{"formula": "monoclinic CdZnSb3As", "sg": "P21/c", "case": "(0 1 0)-oriented surface", "xc": "r2SCAN", "γ_surf [J/m2]": 0.41}
{"formula": "orthorhombic LuCuZnAs2", "sg": "Pnma", "case": "(1 0 3)-oriented surface", "xc": "r2SCAN", "γ_surf [J/m2]": 0.68}
{"formula": "NbO2", "sg": "P21/c", "case": "start: r²SCAN", "xc": "G₀W₀@r²SCAN", "λ_IMFP of electrons at an energy of 5 eV (G0W0) [nm]": 0.3}
{"formula": "orthorhombic ZnGaSnAs3", "sg": "C2221", "case": "(1 0 0)-oriented surface", "xc": "r2SCAN", "γ_surf [J/m2]": 0.78}
{"formula": "monoclinic Zn2Si2SbAs3", "sg": "C2", "xc": "r²SCAN's bands fitted to HSE06's (with spin-orbit coupling)", "bandgap of the input band structure (HSE06 with SOC) [eV]": 1.29}
{"formula": "orthorhombic YTaNb2O6", "sg": "Amm2", "xc": "r2SCAN", "total magnetic moment per atom [μB per atom]": 0.00}
{"formula": "monoclinic K3TaO4", "sg": "P2/c", "xc": "r²SCAN+rVV10", "rigidity modulus [GPa]": 30, "E-modulus [GPa]": 77}
{"formula": "Ga2AlAs3", "sg": "I-4m2", "xc": "HSE06", "computed min. direct gap [eV]": 1.70, "computed band gap with SOC [eV]": 1.59, "ρ_calc [g/cm^3]": 4.72, "energy above the convex hull of competing phases [meV per atom]": 2}
{"formula": "orthorhombic SnS", "sg": "Ama2", "case": "temperature: 600, bands: hse06, carriers: holes, doping: 19", "xc": "r²SCAN's bands fitted to HSE06's (with spin-orbit coupling)", "bandgap of the input band structure (HSE06 with SOC) [eV]": 0.67}
{"formula": "orthorhombic FeSi2", "lab value": "thermal conductivity = 12 W/(m K) (ceramic, 293 K)", "xc": "Boltzmann equation in r²SCAN", "ratio of coherence conductivity κc to total lattice thermal conductivity κL at 300 K (BTE with the r2SCAN functional) [%]": 2.73, "ratio of largest to smallest principal lattice thermal conductivity at 300 K from the phonon Boltzmann equation at the r²SCAN level": 1.02, "lattice thermal conductivity along the least conductive direction at 300 K (BTE, r2SCAN) [W/(m·K)]": 26.59, "⟨Γ/ω⟩ (phonon BTE, r2SCAN, 300 K) [%]": 0.32, "average κL (r2SCAN, 300 K) [W/(m·K)]": 26.91}
{"formula": "monoclinic Li2Be2SiS5", "sg": "C2", "case": "temperature: 300", "xc": "Boltzmann equation in PET-MAD, on a structure that the potential relaxed and DFT didn't", "MLIP-BTE ⟨κ_lat⟩ at 300 K [W/(m·K)]": 15.56, "κL along the highest-κL direction (BTE, MLIP, 300 K) [W/(m·K)]": 19.03, "lowest directional lattice thermal conductivity at 300 K from the Boltzmann transport equation with a machine-learning interatomic potential [W/(m·K)]": 13.35, "anisotropy factor κ_lat(max)/κ_lat(min) at T = 300 K from the BTE with MLIP force constants": 1.43, "mean phonon thermal conductivity κph at 300 K for isotopically pure material (Boltzmann transport, machine-learned force field) [W/(m·K)]": 15.79, "average phonon linewidth-to-frequency ratio at 300 K from the Boltzmann transport equation with a machine-learned interatomic potential [%]": 0.82}
{"formula": "NiV2O6", "sg": "C2/c", "xc": "r²SCAN+U", "computed min. direct gap [eV]": 2.98}
{"formula": "tetragonal Be3GeP2S2", "sg": "P-4m2", "case": "temperature: 300", "xc": "Boltzmann equation in PET-MAD, on a structure that the potential relaxed and DFT didn't", "relative coherence contribution to the lattice thermal conductivity at 300 K (BTE, machine-learned potential) [%]": 0.14, "Γ_4ph/Γ_total of heat-carrying modes (300 K, BTE, ML potential) [%]": 3.7, "phonon MFP at 50% of cumulative κL at 300 K from the Boltzmann transport equation with an MLIP [nm]": 148.6, "BTE-calculated a-axis lattice thermal conductivity κL at T = 300 K using a machine learning potential (MLP) [W/(m·K)]": 70.75, "MLIP-based phonon thermal conductivity in the b direction at 300 K from Boltzmann transport theory [W/(m·K)]": 70.75, "lattice contribution to the c-axis thermal conductivity at 300 K from Boltzmann transport theory with a machine learning potential (MLP) [W/(m·K)]": 28.30}
{"formula": "La2NbIr3Be12", "sg": "P6/mmm", "xc": "r2SCAN", "ρ_calc [g/cm^3]": 8.00, "energy above the convex hull of competing phases [meV per atom]": 40, "E_coh per atom [eV/atom]": 4.92, "N(EF) [per eV per atom]": 0.23}
{"formula": "orthorhombic ordered LiIn0.5Al0.5", "sg": "Pmma", "xc": "r²SCAN, for the best-conducting or the mean polarisation", "remark": "above a zero of ε1 at 0.45 eV that is too damped to count", "lowest plasmon energy ħω_p (highest-conductivity or averaged polarization) [eV]": 12.35}
{"formula": "Ti2Cu2Be15", "sg": "R-3m", "xc": "linear response in r²SCAN", "r2SCAN electron-phonon coupling strength": 0.28}
{"formula": "triclinic Bi2O(SeO4)2", "sg": "P-1", "xc": "r2SCAN", "rigidity modulus [GPa]": 22, "E-modulus [GPa]": 54}
{"formula": "monoclinic NaSrAlTiO5", "sg": "C2", "case": "(0 1 0)-oriented surface", "xc": "r2SCAN", "γ_surf [J/m2]": 1.23}
{"formula": "cubic Ni6ZrO8", "sg": "Fm-3m", "case": "temperature: 300", "xc": "Boltzmann equation in r²SCAN", "average κL (r2SCAN, 300 K) [W/(m·K)]": 35.0, "lattice thermal conductivity along the least conductive direction at 300 K (BTE, r2SCAN) [W/(m·K)]": 34.97, "ratio of largest to smallest principal lattice thermal conductivity at 300 K from the phonon Boltzmann equation at the r²SCAN level": 1.00, "⟨Γ/ω⟩ (phonon BTE, r2SCAN, 300 K) [%]": 0.51, "ratio of coherence conductivity κc to total lattice thermal conductivity κL at 300 K (BTE with the r2SCAN functional) [%]": 0.84}
{"formula": "VN", "sg": "P63/mmc", "lab value": "VN (Fm-3m): bulk modulus = 267.7 GPa (film, from elastic constants measured by line-focus acoustic microscopy)", "xc": "r2SCAN", "B0 [GPa]": 348}
{"formula": "monoclinic Na2GaAlSn4", "sg": "P21", "case": "(1 0 -1)-oriented surface", "xc": "r2SCAN", "ionization energy [eV]": 4.06}
{"formula": "rhombohedral Cr3MoO6", "sg": "R3", "xc": "HSE06", "computed min. direct gap [eV]": 3.08}
{"formula": "rhombohedral NiSi(BO3)2", "sg": "R-3", "case": "(10-14)-oriented surface", "xc": "r²SCAN+U", "ionization energy [eV]": 7.46}
{"formula": "rhombohedral BeAl2O4", "sg": "R-3", "case": "(11-20)-oriented surface", "xc": "r2SCAN", "γ_surf [J/m2]": 1.69}
{"formula": "tetragonal Rh4Zn2Ga3", "sg": "I4/mmm", "case": "spin-orbit: if heavy", "xc": "r2SCAN", "r2SCAN square-wire resistivity ρ (w = 8 nm, T = 300 K, any SOC correction included) [μΩ-cm]": 37.8}
{"formula": "CuBO2", "sg": "I-4m2", "xc": "r²SCAN+U", "volume [A^3/atom]": 8.5}
{"formula": "MgCu4Sb2", "sg": "P4/mmm", "xc": "r2SCAN", "rms electron velocity at the Fermi level [10⁵ m/s]": 6.02, "intraband plasma frequency for a-axis polarisation [eV]": 2.92, "b-axis plasma frequency [eV]": 2.92, "plasma frequency for light polarized along c [eV]": 3.05}
{"formula": "monoclinic SmAcBe2O5", "sg": "Cc", "xc": "HSE06", "remark": "4f levels left out", "computed bandgap [eV]": 5.92}
{"formula": "VO2(M1)", "sg": "P21/c", "case": "temperature: 300", "lab value": "thermal conductivity = 3.5 W/(m K) (polycrystal, 99% dense, 295 K, laser flash)", "xc": "HSE06", "remark": "without scattering by spins", "phonon thermal conductivity in the direction of highest conductivity at 300 K from HSE06 Boltzmann transport calculations [W/(m·K)]": 6.99, "isotopically pure mean κL at 300 K (HSE06, BTE) [W/(m·K)]": 6.13, "lattice thermal conductivity κa at 300 K (Boltzmann transport, HSE06 hybrid functional) [W/(m·K)]": 6.98, "lattice thermal conductivity along the b axis at 300 K from the Boltzmann transport equation with HSE06 [W/(m·K)]": 5.64, "lattice thermal cond. κ_latt ∥ c (T = 300 K, HSE06, Boltzmann eq.) [W/(m·K)]": 6.06}
{"formula": "monoclinic Ni4SiB", "sg": "Pm", "xc": "r2SCAN", "ρ_calc [g/cm^3]": 7.82, "energy above the convex hull of competing phases [meV per atom]": 18, "E_coh per atom [eV/atom]": 5.31, "N(EF) [per eV per atom]": 0.48}
{"formula": "Cs5SnP3", "sg": "P21/c", "xc": "r²SCAN+rVV10", "rigidity modulus [GPa]": 8, "E-modulus [GPa]": 22}
{"formula": "orthorhombic RbKCdSn", "sg": "Pmmn", "xc": "r2SCAN", "computed min. direct gap [eV]": 0.26, "computed band gap with SOC [eV]": 0.26}